r2SCAN+U run on Cu2PdO3 (C2/c) finished: formation energy = -0.78 eV atom⁻¹
DFT (r2SCAN) run on cubic MgTi2O4, spin polarisation off finished: formation energy = -3.08 eV atom⁻¹
r2SCAN+DMFT at 600 K with a fixed double counting run on CoPdGe (P4/nmm), double counting: fixed, bands: r2scan, kelvin: 600 finished: magnetic-ion contribution to the states at the poorer edge of the DMFT gap (0 if there is no gap or a wide band sets it) = 0.00 %
r2SCAN+rVV10 run on La3GaP4 (R3m) finished: crystal density = 4.81 g/cm^3, decomposition energy (negative if stable) = 193 meV atom⁻¹, cohesive energy Ec = 5.04 eV atom⁻¹
r2SCAN+rVV10 run on metaboric acid (HBO2) (P32) finished: incompressibility = 131 GPa
DFT (r2SCAN) run on Mn3AlC (Pm-3m) finished: incompressibility = 117 GPa
r2SCAN+U run on Bi2CoMnO6 (C2/c) finished: modulus of rigidity (G) = 64 GPa, E-modulus = 165 GPa
DFT (r2SCAN) run on CaY3H8 (Pm-3m) finished: magnetic moment = 0.00 μB per atom
DFT (r2SCAN) run on (01-11) SrMg2Sb2 surface (P-3m1) finished: surface energy = 0.44 J m-2
hybrid DFT (HSE06) run on Zn2HfGeO6 (P21/c) finished: formation energy = -2.22 eV atom⁻¹
r2SCAN+rVV10 run on Bi2Se3 (Fd-3m) finished: formation energy = -0.14 eV atom⁻¹ [observed: Bi2Se3 (R-3m): formation enthalpy = -33.9 kcal/mol (298 K, free-energy function of solid estimated, Knudsen effusion)]
hybrid DFT (HSE06) run on La3YO6 (C2/m) finished: theoretical VBM–CBM gap = 5.27 eV
hybrid DFT (HSE06) run on CuNbO3 (C2/m) finished: theoretical lowest direct bandgap = 2.26 eV, bandgap calculated with spin–orbit coupling (SOC) = 2.23 eV [observed: smallest direct gap = 2.09 eV (powder, diffuse reflectance), optical gap = 2.0 eV (at an unstated temperature)]
r2SCAN+rVV10 run on ZrAs2Se5 (P-3m1) finished: V/N = 24.2 Å3/atom
DFT (r2SCAN) run on Sn(PO4)Cl (C2/c) finished: crystal density = 4.00 g/cm^3, decomposition energy (negative if stable) = 44 meV atom⁻¹, cohesive energy Ec = 4.71 eV atom⁻¹
r2SCAN+U run on Ni2CrRuO6 (R-3) finished: V/N = 10.1 Å3/atom